{"formula": "Ta4AlC3", "sg": "P63/mmc", "xc": "AM05", "lattice constant a [Å]": 3.070, "lattice constant c [Å]": 24.498, "experiment": "a = 3.11, c = 24.12 Å (α (413 MAX phase))"}
{"formula": "IrO2 (iridium oxide)", "sg": "P42/mnm, #136", "xc": "GGA-PBE", "lattice constant a [Å]": 4.531, "lattice constant c [Å]": 3.180, "experiment": "a = 4.49, c = 3.14 Å (rutile)"}
{"formula": "tetragonal cerium dicarbide", "sg": "I4/mmm, #139", "xc": "HSE", "lattice constant a [Å]": 3.876, "lattice constant c [Å]": 6.465, "experiment": "a = 3.878, c = 6.488 Å"}
{"formula": "C14 YOs2", "sg": "P63/mmc", "xc": "revTPSS", "lattice constant a [Å]": 5.262, "lattice constant c [Å]": 8.814, "experiment": "a = 5.303, c = 8.786 Å (MgZn2 type)"}
{"formula": "α-diniobium carbide", "sg": "Pnma, #62", "xc": "HSE", "lattice constant a [Å]": 10.884, "lattice constant b [Å]": 3.085, "lattice constant c [Å]": 4.946}
{"formula": "hexagonal iron germanide", "xc": "LAK", "lattice constant a [Å]": 5.089, "lattice constant c [Å]": 4.258, "experiment": "a = 5.003 Å (hexagonal, X-ray diffraction)"}
{"formula": "SmCrO3", "sg": "Pnma", "xc": "PBE+U", "lattice constant a [Å]": 5.598, "lattice constant b [Å]": 7.714, "lattice constant c [Å]": 5.388, "experiment": "a = 3.812 Å (perovskite, cubic or pseudocubic cell, on the paper's own axes)"}
{"formula": "antifluorite sodium sulfide", "xc": "HSE06+D3", "lattice constant a [Å]": 6.359, "experiment": "a = 6.539 Å (antifluorite)"}
{"formula": "hexagonal MnPtGa", "xc": "RPBE", "lattice constant a [Å]": 4.384, "lattice constant c [Å]": 5.623, "experiment": "a = 4.334, c = 5.583 Å (single crystal, 300 K, single-crystal X-ray diffraction)"}
{"formula": "Heusler Ni2TiGa", "sg": "Fm-3m, #225", "xc": "HSE06+D3", "lattice constant a [Å]": 5.744, "experiment": "a = 5.88 Å (diffraction)"}
{"formula": "Al1 Au2 Hf1", "sg": "Fm-3m, #225", "xc": "revPBE+D3", "lattice constant a [Å]": 6.519, "experiment": "a = 6.55 Å (Cu2AlMn type, from two-phase alloy of this nominal composition, X-ray powder diffraction)"}
{"formula": "Ba1 Nd2 O10 Ti3", "sg": "P21/m, #11", "xc": "r2SCAN+rVV10", "remark": "it relaxed far from the starting structure", "lattice constant a [Å]": 7.676, "lattice constant b [Å]": 7.603, "lattice constant c [Å]": 14.385, "cell angle β [degrees]": 97.56}
{"formula": "Al1 Ge1 Nd1", "sg": "I41md, #109", "xc": "r2SCAN+rVV10", "lattice constant a [Å]": 4.250, "lattice constant c [Å]": 14.639, "experiment": "a = 4.231, c = 14.636 Å (tetragonal LaPtSi type, 173 K, single crystal x-ray diffraction)"}
{"formula": "Ba3 Se7 Th1", "sg": "Imm2, #44", "xc": "SCAN", "lattice constant a [Å]": 5.841, "lattice constant b [Å]": 12.555, "lattice constant c [Å]": 9.581}
{"formula": "Ba2 Gd1 In1 Te5", "sg": "Cmc21, #36", "xc": "r2SCAN+rVV10", "lattice constant a [Å]": 4.560, "lattice constant b [Å]": 20.265, "lattice constant c [Å]": 14.185, "experiment": "a = 4.501 Å (153 K, X-ray diffraction, on the paper's own axes)"}
{"formula": "B20 CoSi", "sg": "P213", "xc": "OFR2", "lattice constant a [Å]": 4.384, "experiment": "a = 4.445 Å (B20 cubic, 300 K, powder XRD)"}
{"formula": "orthorhombic SiS2", "sg": "Ibam", "xc": "r²SCAN", "lattice constant a [Å]": 5.783, "lattice constant b [Å]": 9.926, "lattice constant c [Å]": 5.550, "experiment": "a = 5.564 Å (structure determination, on the paper's own axes)"}
{"formula": "HoPO4 (holmium phosphate)", "sg": "I41/amd, #141", "xc": "MS2", "lattice constant a [Å]": 6.853, "lattice constant c [Å]": 5.970, "experiment": "a = 6.877, c = 6.018 Å (diffraction)"}
{"formula": "rubidium-intercalated graphite (RbC8)", "xc": "MS2", "lattice constant a [Å]": 4.940, "lattice constant b [Å]": 8.556, "lattice constant c [Å]": 22.800, "experiment": "a = 4.95, c = 22.78 Å (on the paper's own axes)"}
{"formula": "Pb5Ge3O11 (lead germanate)", "sg": "P3, #143", "xc": "revTPSS", "lattice constant a [Å]": 10.310, "lattice constant c [Å]": 10.763, "experiment": "a = 10.19, c = 10.624 Å (ferroelectric, trigonal P3)"}
{"formula": "orthorhombic palladium disulfide", "xc": "MS2", "lattice constant a [Å]": 5.445, "lattice constant b [Å]": 5.540, "lattice constant c [Å]": 8.153, "experiment": "a = 5.46, b = 5.541, c = 7.531 Å (diffraction, on the paper's own axes)"}
{"formula": "alpha-beryllium chloride", "xc": "rev-vdW-DF2", "lattice constant a [Å]": 5.164, "lattice constant b [Å]": 9.735, "lattice constant c [Å]": 5.224, "experiment": "a = 5.285, b = 9.807, c = 5.227 Å (diffraction, on the paper's own axes)"}
{"formula": "Au1 La1 Sb2", "sg": "P4/nmm, #129", "xc": "r²SCAN", "lattice constant a [Å]": 4.451, "lattice constant c [Å]": 10.702, "experiment": "a = 4.436, c = 10.432 Å (diffraction)"}
{"formula": "SiS2-type beryllium bromide", "xc": "vdW-DF-cx", "lattice constant a [Å]": 5.562, "lattice constant b [Å]": 10.510, "lattice constant c [Å]": 5.540, "experiment": "a = 5.569, b = 10.405, c = 5.543 Å (diffraction, on the paper's own axes)"}
{"formula": "AlB2-type erbium disilicide", "xc": "GGA-PBE", "lattice constant a [Å]": 4.090, "lattice constant c [Å]": 3.875, "experiment": "a = 3.79, c = 4.085 Å (AlB2 type)"}
{"formula": "AlB2-type yttrium disilicide", "xc": "GGA-PBEsol", "lattice constant a [Å]": 4.067, "lattice constant c [Å]": 3.892, "experiment": "a = 3.83, c = 4.14 Å (diffraction)"}
{"formula": "Cr2O3 (chromia)", "sg": "R-3c, #167", "xc": "LAK", "lattice constant a [Å]": 5.009, "lattice constant c [Å]": 13.737, "experiment": "a = 4.961, c = 13.599 Å"}
{"formula": "SrMgF4", "sg": "P21", "xc": "r2SCAN+rVV10", "lattice constant a [Å]": 7.411, "lattice constant b [Å]": 16.837, "lattice constant c [Å]": 7.772, "cell angle β [degrees]": 105.05}
{"formula": "chromium germanium carbide MAX phase", "xc": "AM05", "lattice constant a [Å]": 2.890, "lattice constant c [Å]": 11.900, "experiment": "a = 2.95, c = 12.08 Å (MAX phase)"}
{"formula": "K2 Pd1 Se10", "sg": "Pbam, #55", "xc": "HSE06+D3", "lattice constant a [Å]": 8.164, "lattice constant b [Å]": 16.196, "lattice constant c [Å]": 10.735}
{"formula": "Cu1 Nb2 Se12 Tl3", "sg": "P21/c, #14", "xc": "rVV10", "lattice constant a [Å]": 9.615, "lattice constant b [Å]": 13.432, "lattice constant c [Å]": 17.258, "cell angle β [degrees]": 117.31}
{"formula": "Ag2Mo2O7", "sg": "P-1", "xc": "RPBE", "remark": "it relaxed far from the starting structure", "lattice constant a [Å]": 7.139, "lattice constant b [Å]": 10.987, "lattice constant c [Å]": 9.576, "cell angle α [degrees]": 115.19, "cell angle β [degrees]": 91.21, "cell angle γ [degrees]": 121.53, "experiment": "a = 6.091, b = 7.459, c = 7.667 Å (single crystal, 150 K, single-crystal XRD, on the paper's own axes)"}